Computed values

Crystal	Symmetry	System	Method	Remark	Result	measured
lead hafnium titanium oxide (Pb2HfTiO6)	#8	neutral missing Pb atom (v_Pb), 30-atom cell	DFT-PBE	-	average nearest-neighbor outward relaxation at the defect site 0.225 angstrom; maximum host-atom displacement 0.622 angstrom	-
W	Im-3m	(110) surface, 17.9 Å film	DFT-PBEsol	-	WF 4.93 eV	work function 5.22 eV (single crystal, (110) face, field emission)
indium gallium phosphide (InGaP2)	#166	neutral missing P atom (v_P), 28-atom cell, from the pure elements	DFT-PBEsol	-	defect formation energy -0.20 eV	-
CaAg intermetallic	#63	(100) face, 6.1 Å film	vdW-DF-C09	-	surface energy per unit area 1.07 J/m2	-
HfTi3Si4	Pm	W substituting for Hf, 1 in 4	DFT-PBEsol	-	length of lattice vector a 5.009 angstrom; b-axis length 3.649 angstrom; lattice constant c 6.506 angstrom; mean dopant–neighbour distance over the 7 closest atoms 2.619 angstrom; ΔV/V (per-atom volumes) -1.493 %	-
ScCrC2	P63/mmc	O substituting for C, 1 in 16	DFT-PBEsol	-	density of states within about 0.4 eV of the Fermi energy 0.498 states/eV per atom; spin polarization P close to the Fermi level 6.15 %; cell spin magnetic moment 2.736 Bohr magnetons; maximum site-projected spin moment 1.016 Bohr magnetons	-
BaPbNb2O6	Fm-3m	neutral H interstitial, 30-atom cell, from the pure elements	DFT-r2SCAN	doubtful: it includes the strain energy of another functional's geometry	defect formation energy 1.00 eV	-
MgZn3O4	I-42m	Al substituting for Zn (site 2 of 2), 1 in 12	DFT-PBE	-	substitution energy E_sub -2.68 eV	-
RuIr intermetallic	#166	neutral missing Ir atom (v_Ir), 32-atom cell	DFT-PBE	-	average nearest-neighbor outward relaxation at the defect site -0.017 angstrom; maximum host-atom displacement 0.019 angstrom	-
Ge2SSe	#26	sheet, 3 layers	DFT (LDA)	doubtful	ionization energy 4.69 eV	Ge2SSe (alloy, Pnma): ionisation energy 5.6 eV (XPS)
manganese nickel chloride (MnNiCl4)	#65	substitutional Au impurity at the Ni site (Au_Ni), 1 in 4	DFT-PBE	-	cell spin magnetic moment 13 Bohr magnetons; maximum site-projected spin moment 4.256 Bohr magnetons	-
As2Te3	C2/m	-	PBE+D3(BJ)	-	average volume per atom 27.2 A^3/atom	volume 28.25 Å³/atom (diffraction)
Zn5SSe4	I-4m2	-	PET-MAD-S 1.6 (machine-learned potential)	-	C44 41.72 GPa; Hill-averaged Poisson ratio 0.291; polycrystalline longitudinal sound velocity 4.536 km/s; aggregate shear-wave velocity VS 2.464 km/s; ΘD (elastic) 291.7 K	-
Al6As5Sb	P3m1	neutral As vacancy (site 2 of 5), 36-atom cell	DFT-PBE	-	theoretical HOMO-LUMO gap 0.000 eV	-
WCo intermetallic	#187	-	DFT-PBE	-	total magnetic moment per atom 0.26 Bohr magnetons per atom	-
orthorhombic palladium diselenide	-	neutral missing Se atom (v_Se), 24-atom cell	DFT-r2SCAN	doubtful: the average over energy may be far from the value at the Fermi level itself, and can even change the other way	density of states within about 0.4 eV of the Fermi energy 0.604 states/eV per atom	-
scandium bismuth iron oxide (ScBi2FeO6)	#146	neutral Fe antisite on the Bi site (Fe_Bi) (site 2 of 2), 30-atom cell, from the pure elements	DFT (LDA)	not the ground state; doubtful: it includes the strain energy of another functional's geometry	defect formation energy 1.27 eV	-
cubic KBH4	F-43m	(110) surface, 9.4 Å film	PBEsol+D3(BJ)	-	conduction band minimum below the vacuum level 1.15 eV	-
WMoS3Se	#8	-	vdW-DF-cx	-	theoretical energy band gap 0.84 eV	-
Ga4PSb3	#38	neutral H at an interstitial site (H_i), 32-atom cell, from the pure elements	DFT-PBEsol	-	defect formation energy 1.04 eV	-
CoP	Pnma	(100) surface, 10.0 Å film	DFT (LDA)	-	density of states within about 0.2 eV of the Fermi energy 0.564 states/eV per atom	-
HfSeTe	P3m1	sheet, 1 layer	MS2	doubtful: it includes the strain energy of another functional's geometry	ΔEf -1.09 eV per atom	-
HgMg2SeTe2	Imm2	(100) surface, 6.7 Å film	PBEsol+D3	-	theoretical Eg^dir 1.839 eV	-
(001) rock salt titanium nitride surface	-	18.9 Å film	DFT-PBEsol	-	surface energy per unit area 1.51 J/m2	-
BiPd intermetallic	#194	(10-10) face, 11.2 Å film	DFT-PBE	-	WF 4.20 eV	-
strontium hafnium ruthenium oxide (Sr2HfRuO6)	#87	(100) face, 5.7 Å film	DFT-PBE	-	theoretical energy band gap 0.19 eV	-
WMoGe2Si2	#65	-	DFT-PBE	-	ΘD (elastic) 561.7 K	-
PtNiGeSi	Pmn21	(100) surface, 5.3 Å film	DFT-PBE	-	WF 4.53 eV	-
YLuB4C4	#83	-	DFT-PBEsol	-	bulk elastic modulus 190 GPa	-
HfSSe	#156	sheet, 3 layers	DFT (LDA)	doubtful	conduction band minimum below the vacuum level 5.33 eV	-
LiAsSe2	C2/m	(110) surface, 10.9 Å film	HSE06+D3(BJ)	-	theoretical energy band gap 0.94 eV	bulk LiAsSe2 (Cc): band gap 1.11 eV (powder)
lead selenide	-	(110) film, about 9 Å thick, with Mg for the outermost Pb	DFT-PBEsol	-	conduction band minimum below the vacuum level 3.70 eV	-